formula, symmetry, experiment, method, volume [Å³/atom]
K3Mn2Cl7, I4/mmm, -, r²SCAN+U+rVV10, 26.4
RuSmAsO, "P4/nmm, no. 129", -, DFT-r2SCAN, 17.0
Cu4KS3, "P4/mmm, no. 123", -, DFT-r2SCAN, 17.3
CaCl2·2H2O, Pbcn, volume 14.76 Å³/atom (diffraction), r²SCAN+rVV10, 14.1
CsAgNpS3, Cmcm, "volume 26.86 Å³/atom (100 K, diffraction)", r²SCAN+rVV10, 27.0
AgKBr3, "R-3c, no. 167", -, r²SCAN+rVV10, 29.3
PtSe4, P21/c, -, r²SCAN+rVV10, 22.8
WMo3Te2Se2S4, P3m1, -, r²SCAN+rVV10, 20.4
ordered Ag2Se0.5S0.5, "P4mm, no. 99", -, DFT-r2SCAN, 23.5
ZrPO4F, "C2/c, no. 15", -, DFT-r2SCAN, 13.9
Ag2KAsO4, "I-42m, no. 121", "volume 15.42 Å³/atom (293 K, diffraction)", DFT-r2SCAN, 15.3
KMgH9C2O10, "P-1, no. 2", -, DFT-r2SCAN, 9.1
LiNaB2N2H10, "P-1, no. 2", "volume 9.06 Å³/atom (296 K, diffraction)", DFT-r2SCAN, 8.7
Sm2TiO5, Pnma, -, DFT-r2SCAN, 14.2
LiCl·H2O, "Cmcm, no. 63", "volume 11.26 Å³/atom (173 K, diffraction)", DFT-r2SCAN, 11.1
ZnSiO3, Pbca, volume 10.91 Å³/atom (diffraction), DFT-r2SCAN, 11.1
Mg3PN, P4/mbm, -, DFT-r2SCAN, 14.4
ilmenite-type magnesium metastannate, -, -, DFT-r2SCAN, 11.3
RuGdSr2O6, "P2_1/c, no. 14", -, DFT-r2SCAN, 13.9
MnCe2BaS5, "I4/mcm, no. 140", volume 24.13 Å³/atom (diffraction), DFT-r2SCAN, 24.1
yttrium fluoride (YF3), "Pm-3m, no. 221", YF3 (Pnma): volume 11.95 Å³/atom (diffraction), DFT-r2SCAN, 20.6
Sr3Si2As4, "C2/c, no. 15", volume 26.78 Å³/atom (diffraction), r²SCAN+rVV10, 26.7
Al2GeO6H2, "C2/c, no. 15", -, DFT-r2SCAN, 8.9
Hf7Sr2O16, "R-3, no. 148", -, DFT-r2SCAN, 12.5